Computed values

BiScPb2O6 [Fm-3m] by HSE06 hybrid DFT -> computed minimum direct energy gap 3.575 eV
β-KrF2 [P42/mnm] by DD-r²SCANH -> computed minimum direct energy gap 8.560 eV
CuHgO [P21/m] by HSE06 hybrid DFT -> computed minimum direct energy gap 0.854 eV
CdPbSeTe [P-4m2] by HSE06 hybrid DFT -> computed minimum direct energy gap 1.480 eV
alpha-quartz SiO2 [P3221] by HSE06 hybrid DFT -> computed minimum direct energy gap 8.081 eV; vs experiment: SiO2 (P42/mnm): optical gap 8.75 eV (single crystal, 290 K, optical absorption threshold)
chalcopyrite CdSiAs2, -2.25% biaxial strain in the (100) plane, other dimensions held by vdW-DF2 -> computed minimum direct energy gap 0.728 eV; vs experiment: unstrained CdSiAs2 (I-42d): band gap 1.6 eV
HgKN3O6 [R3] by HSE06 hybrid DFT -> computed minimum direct energy gap 3.811 eV
Ge2CdS2Te [P-3m1] by r²SCANh -> computed minimum direct energy gap 1.627 eV
Mg6GeO8 [Fm-3m], +0.8% biaxial strain in the (001) plane by DFT-LDA -> computed minimum direct energy gap 4.258 eV
ScBN2 [R3m] by GW (G₀W₀@HSE06) -> computed minimum direct energy gap 4.199 eV
Si5Ge3Sn2 [Cm], -0.75% uniaxial strain along [001] by DFT (PBEsol) (remark: doubtful: the gap is so narrow that the bands may be crossed or inverted) -> computed minimum direct energy gap 0.299 eV
Sn2Zn2SiO8 [C2/m] by vdW-DF3-opt1 -> computed minimum direct energy gap 1.657 eV
MgCaPH [P63mc] by HSE06 hybrid DFT -> computed minimum direct energy gap 3.269 eV
NbGaO4 [P1] by HSE12 -> computed minimum direct energy gap 4.632 eV
Bi4Ag2Mg2Sr3 [P-3m1], -1.2% biaxial strain in the (0001) plane by HSE06 hybrid DFT -> computed minimum direct energy gap 0.167 eV
CdS2O7 [P-1] by HSE06 hybrid DFT -> computed minimum direct energy gap 6.376 eV